HISS run on MgO8S2Sr [R-3], under biaxial strain of +3% in the (0001) plane, other dimensions fixed finished: lowest optical phonon frequency at Γ (imaginary shown as negative) = 48.67 cm-1
PBEsol run on chalcopyrite-type zinc tin antimonide finished: lowest optical phonon frequency at Γ (imaginary shown as negative) = 43.25 cm-1, Tr(κ_L)/3 at 300 K = 10.30 W m-1 K-1, lattice contribution to the thermal conductivity normal to the c axis at 300 K = 10.32 W m-1 K-1, lattice thermal conductivity in the c direction at 300 K = 10.25 W m-1 K-1, average lattice thermal conductivity of the isotopically pure crystal at 300 K = 10.49 W m-1 K-1; vs experimental value: thermal conductivity = 4.1 W/(m K) (polycrystal, 85% dense, 295 K, less the electrons' part, laser flash)
PBEsol run on BeS5Zn4 [I-4m2], (001) in-plane biaxial strain of -1.2% finished: lowest optical phonon frequency at Γ (imaginary shown as negative) = 70.27 cm-1, mean high-frequency relative permittivity = 5.966, orientationally averaged refractive index in the long-wavelength limit = 2.443, extraordinary minus ordinary refractive index = 0.035
PBEsol run on Ni2Pt7 [P-31m], pressure: 7.5 GPa finished: lowest optical phonon frequency at Γ (imaginary shown as negative) = 71.24 cm-1
PBEsol run on full-Heusler Ru2SiV, pressure: 2.5 GPa (remark: not the ground state) finished: lowest optical phonon frequency at Γ (imaginary shown as negative) = 242.8 cm-1
PBEsol run on CGeSn6 [P3m1], under biaxial strain of +2.4% in the (0001) plane, other dimensions fixed finished: lowest optical phonon frequency at Γ (imaginary shown as negative) = 27.22 cm-1
PBEsol run on F4RbY [P4/mmm] finished: lowest optical phonon frequency at Γ (imaginary shown as negative) = 92.64 cm-1, Tr(κ_L)/3 at 300 K = 3.861 W m-1 K-1, lattice contribution to the thermal conductivity normal to the c axis at 300 K = 4.517 W m-1 K-1, lattice thermal conductivity in the c direction at 300 K = 2.549 W m-1 K-1, average lattice thermal conductivity of the isotopically pure crystal at 300 K = 3.866 W m-1 K-1
PET-OMat-S (machine-learned potential) run on Ge2La2TaZr [Immm], using the La2HfZrGe2 cell parameters finished: lowest optical phonon frequency at Γ (imaginary shown as negative) = 70.44 cm-1
SevenNet-l3i5+D3(BJ) (machine-learned potential) run on Ba2F6Pb [Immm], under biaxial strain of +1.6% in the (010) plane, other dimensions fixed finished: lowest optical phonon frequency at Γ (imaginary shown as negative) = -53.10 cm-1
r2SCAN run on ordered Mg0.25Hg0.25Zn0.5Se [P-4m2] finished: lowest optical phonon frequency at Γ (imaginary shown as negative) = 26.65 cm-1
r2SCAN run on BrCs3I2 [P-3m1] finished: lowest optical phonon frequency at Γ (imaginary shown as negative) = 34.31 cm-1
r2SCAN run on CoPt3 [Pm-3m], +1.2% shear strain between [110] and [001] finished: lowest optical phonon frequency at Γ (imaginary shown as negative) = 112.5 cm-1
LDA run on AsBiSe [C2/m], pressure: 1 GPa finished: lowest optical phonon frequency at Γ (imaginary shown as negative) = -46.21 cm-1
rVV10 run on HfS3Se5Sn3 [P3m1] finished: lowest optical phonon frequency at Γ (imaginary shown as negative) = 14.76 cm-1
r²SCAN+D3(BJ) run on Ba4Hf3O10 [I4/mmm], pressure: 2 GPa finished: lowest optical phonon frequency at Γ (imaginary shown as negative) = 52.29 cm-1, mean high-frequency relative permittivity = 4.225, orientationally averaged refractive index in the long-wavelength limit = 2.055, extraordinary minus ordinary refractive index = 0.011
r²SCAN+rVV10 run on S2Se2SnW [P-3m1] finished: lowest optical phonon frequency at Γ (imaginary shown as negative) = 25.83 cm-1